Calculated properties

Task: estimate the DFT-PBE result for Ca2B6O11 (space group C2).
Answer: volume per atom 11 Å^3/atom

Task: estimate the DFT-r2SCAN result for intermetallic PaUHf (space group #194).
Answer: density 15.89 g/cm3, cohesion energy 6.04 eV per atom and total DOS at the Fermi energy 0.662 per eV per atom

Q: What does DFT-r2SCAN give for lithium ytterbium chloride (LiYb₂Cl₆) (space group #162)?
A: The calculated band gap is 0.0 eV.

Q: What does DFT-r2SCAN give for Cs₁₈Cu₅O₆Te₆ (space group #2)?
A: The volume per atom is 41 Å^3/atom.

Q: What does DFT-PBE give for intermetallic Hf₂Zr₂Cu (space group #139) (spin-unpolarized)?
A: The B0 is 101 GPa.

Task: estimate the DFT-PBE result for Pr3BiTe3 (space group R3c).
Answer: volume per atom 32 Å^3/atom

Task: estimate the DFT-PBE result for Cr₂VO₃Cl₃ (space group #59).
Answer: total magnetic moment per atom 0.0 μB per atom

Task: estimate the G0W0 from r²SCAN, before the exciton result for Rb₂(OH)Cl (space group #11).
Answer: calculated G0W0 band gap without excitonic effects 6.91 eV

Q: What does r²SCAN+rVV10 give for MgTh₂N₃I (space group #164)?
A: The B0 is 67 GPa.

Task: estimate the DFT-HSE06 result for LiHF₂ (lithium bifluoride) (space group #154).
Answer: total magnetic moment per atom 0.0 μB per atom

Q: What does DFT-PBE give for intermetallic Ti₂Nb₃ (space group #139)?
A: The calculated band gap is 0.0 eV.

Q: What does DFT-r2SCAN give for RbTaF₆ (rubidium hexafluorotantalate) (space group #148)?
A: The calculated direct band gap is 7.15 eV.

Q: What does DFT-r2SCAN give for PaOF₃ (space group #167)?
A: The density is 7.94 g/cm3 and the cohesion energy is 6.35 eV per atom.

Q: What does DFT-r2SCAN give for sodium zinc titanium oxide (Na₂ZnTiO₄) (space group #5)?
A: The enthalpy of formation is -2.4 eV per atom.

Q: What does DFT-PBE give for Y₄AsP₂ (space group #123)?
A: The enthalpy of formation is -1.3 eV per atom.

Task: estimate the DFT-r2SCAN result for barium manganese palladium antimonide (Ba₂Mn₂PdSb₄) (space group #99).
Answer: volume per atom 28 Å^3/atom

Task: estimate the DFT-r2SCAN result for RbLi2F3 (space group Pnma).
Answer: enthalpy of formation -3.1 eV per atom

Task: estimate the DFT-PBE result for intermetallic MoAl (space group #221).
Answer: total magnetic moment per atom 0.0 μB per atom

Task: estimate the DFT-HSE06 result for YAcSeS₂ (space group #62).
Answer: calculated direct band gap 1.64 eV

Experimentally, BaThO3 (perovskite type) has a density of 7.68 g/cm³ (X-ray cell volume).
Task: estimate the DFT-r2SCAN result for BaThO3 (space group R-3c).
Answer: density 7.54 g/cm3, formation energy with respect to competing phases 19 meV per atom and cohesion energy 6.92 eV per atom

Task: estimate the HSE06 with spin-orbit coupling result for lithium magnesium tin sulfide (Li₂MgSnS₄) (space group #10).
Answer: calculated band gap 1.5 eV

Task: estimate the r²SCAN+rVV10 result for Au₂AsS₂ (space group #12).
Answer: calculated band gap 1.6 eV

In the lab, AuTeI (P21/c) shows a volume of 32.36 Å³/atom (diffraction).
Task: estimate the r²SCAN+rVV10 result for AuTeI (space group #14).
Answer: volume per atom 34 Å^3/atom

Q: What does DFT-HSE06 give for palladium platinum sulfide (PdPtS₂) (space group #53)?
A: The calculated band gap is 1.3 eV.